Calculated properties

BiCdO2I (P4mm, no. 99) was studied in r2SCAN+rVV10, where its volume equals 22.7 Å³/atom.
Within r2SCAN, Ta3GaC (Pm-3m, no. 221) (spin-restricted) is found to have a volume of 15.5 Å³/atom.
Within r2SCAN, CuFeVO5 (C2/c, no. 15) is found to have a volume of 12.1 Å³/atom.
vanadium(IV) oxide (VO2) (Pbca, no. 61) was studied in HSE06, where its volume equals 10.1 Å³/atom. Experimentally, VO2 (P21/c) has a volume of 9.84 Å³/atom (diffraction).
BaCu2SiP3 (P42/mmc, no. 131) was studied in r2SCAN, where its volume equals 19.4 Å³/atom.
Within r2SCAN+rVV10, NaBaInAs2 (I-4m2, no. 119) is found to have a volume of 26.7 Å³/atom.
BaV2P2 (I4/mmm, no. 139) was studied in PBEsol, where its volume equals 19.0 Å³/atom.
CrPSe3 (C2/m, no. 12) was studied in r2SCAN, where its volume equals 24.1 Å³/atom.